Calculated properties

M'-YTaO4 was studied in DFT-LDA, where its energy of formation equals -3.66 eV per atom. In the lab, it shows a formation enthalpy of -2067 kJ/mol, or -3.571 eV/atom (M' monoclinic, powder, 298 K, oxide melt solution calorimetry with literature oxide enthalpies).